Computed values

VTaC2 (R-3m), (10-10) surface, 4.4 Å film | PBE | E_vac − EF: 4.5 eV
ordered W0.4Mo0.6 (001) (C2/m), 8.1 Å film | PBEsol | E_vac − EF: 4.2 eV
InBi, (100)-cut slab, about 10 Å thick | PBE | E_vac − EF: 3.9 eV
CoNiSi4 (101) (P4/mmm), 9.2 Å film | PBE | E_vac − EF: 5.1 eV
Tl2O, F substituting for O in a sheet, 1 in 12 | r2SCAN+D3(BJ) (remark: doubtful) | E_vac − EF: 3.5 eV
ordered WGe0.5Si1.5 (010) (Cmmm), 11.9 Å film | PBEsol | E_vac − EF: 4.5 eV
Si5C, (11-20) film, about 7 Å thick ({110} on the underlying cubic axes), with Ge for the outermost Si | PBE | E_vac − EF: 4.6 eV
hexagonal close-packed Ti (0001), 13.7 Å film | PBEsol | E_vac − EF: 4.5 eV; vs measured: work function 4.6 eV ((0001) face)
Ta2NbGe3Si3 (C2), (001) surface, 20.0 Å film | PBEsol | E_vac − EF: 4.5 eV
BaZrTe6 (Amm2), atomically thin sheet, 2 layers | r2SCAN (remark: doubtful) | E_vac − EF: 4.5 eV
β-Sn3N4 (0001), 8.7 Å film | vdW-DF | E_vac − EF: 5.7 eV
ordered CoGe0.5Si0.5 (100) (P21), 8.9 Å film | WC | E_vac − EF: 4.5 eV